ZrSe<sub>2</sub> (space group Pca2<sub>1</sub>)
functional: WC
calculated electronic band gap: 0.5 eV
observed: ZrSe2 (P-3m1): band gap 1.18 eV

Ca2Rh4Sn3Sb (space group C222)
functional: DFT-HSE06
N(E) within ~0.4 eV of E<sub>F</sub>: 0.379 states/eV per atom